Calculated properties

| Compound | Symmetry | System | Method | Remark | Result | observed |
|---|---|---|---|---|---|---|
| CuCd2 | I4/mmm, tetragonal | - | PBEsol | - | in-plane ρ_0 × λ (⊥ c) 9.871 10⁻¹⁶ Ω m²; ρλ product along [001] 9.326 10⁻¹⁶ Ω m² | - |
| Hf2Ge | I4/mcm, tetragonal | - | LDA | - | density of states within about 0.2 eV of the Fermi energy 0.401 states/eV per atom | - |
| ZrHfCo4Ge4 | Cmmm, orthorhombic | - | PET-OMat-S (machine-learned potential) | - | polycrystalline transverse sound velocity 2.742 km s⁻¹; Debye temperature (elastic) 373.5 K | - |
| ScIn5N6 | P31m, trigonal | - | PBEsol | doubtful | directionally averaged hole effective mass (harmonic mean) 0.358 mₑ | - |
| Ba2PdO4 | Cmmm | - | SCAN+rVV10 | - | computed minimum direct energy gap 0.632 eV | - |
| Ca3Ga3Si2TaO14 | P321 | - | r2SCAN+D3(BJ) | without LO-TO splitting | maximum zone-center phonon frequency (no LO-TO splitting) 1002 cm-1 | - |
| Rh2OsNb | C2/m, monoclinic | - | r2SCAN | - | length of lattice vector a 5.458 Å; cell parameter along the b axis 5.458 Å; c 3.917 Å; mass density 13.92 g/cm³; avg. NN distance r_NN 2.729 Å; average distance from Nb to its 12 nearest neighbors 2.743 Å | - |
| MnPt5 | Cmmm | - | WC | - | density of states within about 0.2 eV of the Fermi energy 1.074 states/eV per atom; spin polarization P close to the Fermi level 21.64 %; maximum site-projected spin moment 3.769 Bohr magnetons | - |
| Ag2ZnGa | I-4m2 | - | PBEsol | - | density of states within about 0.2 eV of the Fermi energy 0.318 states/eV per atom; Fermi velocity averaged over the Fermi surface 8.995 10⁵ m/s; G_H 23.18 GPa; VRH Young's modulus 64.55 GPa; stiffness matrix element C11 120.6 GPa; stiffness matrix element C12 90.02 GPa | - |
| Pd8TeS | P-4 | - | r2SCAN | without LO-TO splitting | maximum zone-center phonon frequency (no LO-TO splitting) 268 cm-1 | - |
| TlNaSe2S | Cm, monoclinic | - | SG4 | - | cell volume per atom 26.4 Å³ per atom | - |
| hafnium oxide | P42/nmc, tetragonal | +1.2% biaxial strain in the (100) plane | HSE06 | - | computed E_gap 6.31 eV | unstrained HfO2 (P21/c): band gap = 5.9 eV |
| AlPdCaSi2 | I-4m2, tetragonal | +1.2% biaxial strain in the (100) plane | r2SCAN | - | frequency of the lowest Γ-point optical mode (negative values denote imaginary frequencies) 85.67 cm-1 | - |
| Nb4Hf | R-3m, rhombohedral | - | BLYP | - | density of states within about 0.2 eV of the Fermi energy 1.563 states/eV per atom | - |
| BiRhZr | F-43m, cubic | - | RPA@r2SCAN | - | heat of formation -0.81 eV/atom | - |
| Cd2CaSb2 | P-3m1, trigonal | at 8 GPa | r2SCAN | - | dilatation ΔV/V -12.62 % | - |